Calculated properties

At the PET-OMat-S (machine-learned potential) level, the praseodymium rhodium carbide PrRh₃C₂ in P6/mmm shows a volume per atom of 13 Å^3/atom.
At the DFT-PBEsol level, a sheet of Ga3Se2S shows an ionization energy of 5.9 eV.
According to DFT-PBEsol, Ta in Im3̄m has a volume per atom of 18 Å^3/atom. In experiments on it, the volume is 18.06 Å³/atom (diffraction).
At the DFT (LDA) level, rhombohedral Sb in R-3m (at 4 GPa) shows a theoretical VBM–CBM gap of 0.0 eV. Measurements on Sb (amorphous) at ambient pressure find a band gap of 0.1 eV.
At the PBE0@PBE level, LaYHf2O7 in Imma (-1% biaxial strain in the (100) plane) shows a theoretical lowest direct band-gap energy E_dir of 6.205 eV.
At the DFT-PBEsol level, the scandium gallium nitride Sc₃GaN₄ in R3̄m (+1.5% uniaxial strain along [11-20]) (remark: doubtful: the gap is so narrow that the bands may be inverted) shows an electron band mass of 0.37 m₀.
At the HSE06@PBE level, Li2Si2O5 in Ccc2 (+3% biaxial strain in the (001) plane, other dimensions held) shows a theoretical VBM–CBM gap of 6.9 eV.
At the DFT-PBE level, CrVO4-type FePO₄ (remark: not the ground state) shows a volume per atom of 11 Å^3/atom. When FePO4 (P3121) is measured, the volume is 13.66 Å³/atom (293 K, diffraction).
At the DFT-PBEsol level, intermetallic TiAuCu₂ in P4/mmm (-1% biaxial strain in the (001) plane) shows a volume per atom of 14 Å^3/atom.
According to DFT-PBEsol, the magnesium telluride MgTe₃ in P4̄2₁m (-3% biaxial strain in the (001) plane) has a volume per atom of 32 Å^3/atom.
According to DFT (r2SCAN), GaB₂AsSb₂ in P3m1 has a formation enthalpy of 0.3 eV/atom.
At the DFT-PBEsol level, kesterite Cu2ZnSiS4 in I-4 shows a ρ of 4.096 g/cm^3, a ⟨d_NN⟩ of 2.209 Å, a lattice parameter a of 5.232 Å, a cell parameter along the c axis of 10.33 Å and an average nearest-neighbor distance at the 4-coordinate S site of 2.258 Å. Experimentally, Cu2ZnSiS4 (orthorhombic wurtz-stannite, Pmn21) has a density of 3.94 g/cm³ (observed).
According to DFT-PBE, ScGaTa2O8 in Imm2 (at 2.5 GPa) has a volume per atom of 12 Å^3/atom.
At the DFT (r2SCAN) level, GeTe in P63/mmc (on the lattice of SnTe) shows a theoretical lowest direct band-gap energy E_dir of 0.774 eV.
At the SevenNet-0 (machine-learned potential) level, Al6N5P in Cm shows a formation enthalpy of -1.1 eV/atom.
At the DFT-PBEsol level, In2GaP2Sb in P3m1 shows a formation enthalpy of -0.1 eV/atom.